DFT results

Within PET-OMat-S (machine-learned potential), BaFH in F-43m (remark: without LO-TO splitting) is found to have a highest optical phonon frequency at Γ of 702 cm⁻¹.
C15 Cr₂Nb in Fd-3m (-2% biaxial strain in the (111) plane) was studied in LDA (VWN), where its near-Fermi-level density of states (DOS, window half-width ≈ 0.2 eV) equals 1.091 states/eV per atom.
hexagonal CdTe in P6₃mc (+0.5% uniaxial strain along [1-100]) was studied in PBE0@PBE, where its theoretical electronic band gap equals 2.2 eV. In the lab, CdTe (wurtzite, P63mc) shows a band gap of 1.53 eV (nanostructure, micro-photoluminescence).
A sheet of WMoSe4 (+1.2% biaxial strain in its plane) was studied in HSE06@PBE (remark: doubtful: the step to a band edge, which was taken from another method's bands, may not hold here), where its theoretical direct band gap equals 2.013 eV.